First-principles data

At the PBEsol level, In₅N₃P₂ [R3m, No. 160] (remark: without LO-TO splitting) shows a highest zone-center phonon frequency of 534 cm⁻¹.
According to PBEsol, the magnesium lanthanum antimonide Mg₈LaSb₆ [R-3, No. 148] (remark: without LO-TO splitting) has a highest zone-center phonon frequency of 255 cm⁻¹.
At the MACE-MPA-0 (machine-learned potential) level, In₄PAs₃ [R-3m, No. 166] (remark: without LO-TO splitting) shows a highest zone-center phonon frequency of 185 cm⁻¹.
According to rVV10, the zirconium tin sulfide ZrSnS₄ [Pmc2₁, No. 26] (remark: without LO-TO splitting) has a highest zone-center phonon frequency of 326 cm⁻¹.
At the PBEsol level, ZrPdSn [P63/mmc] (remark: without LO-TO splitting) shows a highest zone-center phonon frequency of 225 cm⁻¹.
At the PET-OMAD-S (machine-learned potential) level, MgPd6Zn5 [Cmmm] (remark: without LO-TO splitting) shows a highest zone-center phonon frequency of 295 cm⁻¹.
At the rVV10 level, InAlS3 [C2/m] (remark: without LO-TO splitting) shows a highest zone-center phonon frequency of 463 cm⁻¹.
According to PBEsol, intermetallic Ta₃Mo₄ [R-3m, No. 166] (remark: without LO-TO splitting) has a highest zone-center phonon frequency of 242 cm⁻¹.
At the SevenNet-l3i5 (machine-learned potential) level, intermetallic RuIr₂Co₂ [P-3m1, No. 164] (remark: without LO-TO splitting) shows a highest zone-center phonon frequency of 332 cm⁻¹.
At the PBEsol level, intermetallic Nb₅Mo₄Cu [P4/mmm, No. 123] (remark: without LO-TO splitting) shows a highest zone-center phonon frequency of 257 cm⁻¹.
According to PBEsol, Rb₂TeCl₆ [I4/m, No. 87] (remark: without LO-TO splitting) has a highest zone-center phonon frequency of 285 cm⁻¹. Measurements on Rb2TeCl6 (Fm-3m) find a highest zone-centre phonon of 300 cm⁻¹ (powder, Raman).
At the EAM (force field) level, intermetallic MoPtNi₂ [I-4m2, No. 119] (remark: without LO-TO splitting) shows a highest zone-center phonon frequency of 254 cm⁻¹.
According to PBEsol, the zirconium titanium vanadium nitride ZrTi₂V₂N₅ [I4/mmm, No. 139] (remark: without LO-TO splitting) has a highest zone-center phonon frequency of 665 cm⁻¹.
According to PET-OMAD-S (machine-learned potential), the barium magnesium bismuth hydride BaMgBiH [P3m1, No. 156] (remark: without LO-TO splitting) has a highest zone-center phonon frequency of 986 cm⁻¹.
According to r2SCAN+D3(BJ), the hafnium tin selenide Hf₂Sn₃Se₁₀ [C2/m, No. 12] (remark: without LO-TO splitting) has a highest zone-center phonon frequency of 241 cm⁻¹.
According to PBEsol, the scandium iron silicide ScFeSi [I4/mmm, No. 139] (remark: without LO-TO splitting) has a highest zone-center phonon frequency of 411 cm⁻¹.
According to PBEsol, the barium indium gallium germanide BaInGa₂Ge [C2, No. 5] (remark: without LO-TO splitting) has a highest zone-center phonon frequency of 208 cm⁻¹.
At the MACE-MPA-0 (machine-learned potential) level, the strontium indium tin oxide SrIn₂SnO₆ [R-3, No. 148] (remark: without LO-TO splitting) shows a highest zone-center phonon frequency of 537 cm⁻¹.
At the MACE-MPA-0 (machine-learned potential) level, NbPt2 [I4/mmm] (remark: without LO-TO splitting) shows a highest zone-center phonon frequency of 181 cm⁻¹.
According to PET-OMAD-S (machine-learned potential), intermetallic Cu₅GaAl₂ [I4/mmm, No. 139] (remark: without LO-TO splitting) has a highest zone-center phonon frequency of 305 cm⁻¹.
At the PET-OMat-S (machine-learned potential) level, LaCoAs2 [P4/nmm] (remark: without LO-TO splitting) shows a highest zone-center phonon frequency of 256 cm⁻¹.
At the MACE-MPA-0 (machine-learned potential) level, Mg2IrSi2 [P4/mbm] (remark: without LO-TO splitting) shows a highest zone-center phonon frequency of 395 cm⁻¹.
At the SevenNet-l3i5 (machine-learned potential) level, intermetallic Mg₅Pt₂ [C2/c, No. 15] (remark: without LO-TO splitting) shows a highest zone-center phonon frequency of 289 cm⁻¹.
At the LDA level, BaGeAs [P-6m2, No. 187] (remark: without LO-TO splitting) shows a highest zone-center phonon frequency of 179 cm⁻¹.
At the PET-OMat-S (machine-learned potential) level, the cobalt palladium silicide CoPdSi [P4/nmm, No. 129] (remark: without LO-TO splitting) shows a highest zone-center phonon frequency of 402 cm⁻¹.
At the EAM (force field) level, intermetallic Au₄Ag₃ [Immm, No. 71] (remark: without LO-TO splitting) shows a highest zone-center phonon frequency of 159 cm⁻¹.
At the PBEsol level, intermetallic RhIn₄ [P4/mmm, No. 123] (remark: without LO-TO splitting) shows a highest zone-center phonon frequency of 187 cm⁻¹.
According to PET-OMat-S (machine-learned potential), MoFe2Pt3 [P4/mmm] (remark: without LO-TO splitting) has a highest zone-center phonon frequency of 240 cm⁻¹.
At the PBEsol level, Cu₂Ge₃O₈ [C2/m, No. 12] (remark: not the ground state; without LO-TO splitting) shows a highest zone-center phonon frequency of 701 cm⁻¹.
According to PBEsol, the cesium potassium cadmium phosphide Cs₂K₂CdP₂ [R-3m, No. 166] (remark: without LO-TO splitting) has a highest zone-center phonon frequency of 344 cm⁻¹.
At the PBEsol level, CsNaZnS2 [C2/c] (remark: without LO-TO splitting) shows a highest zone-center phonon frequency of 322 cm⁻¹.
At the EAM (force field) level, intermetallic MgZr₂Ti [P4/mmm, No. 123] (remark: without LO-TO splitting) shows a highest zone-center phonon frequency of 289 cm⁻¹.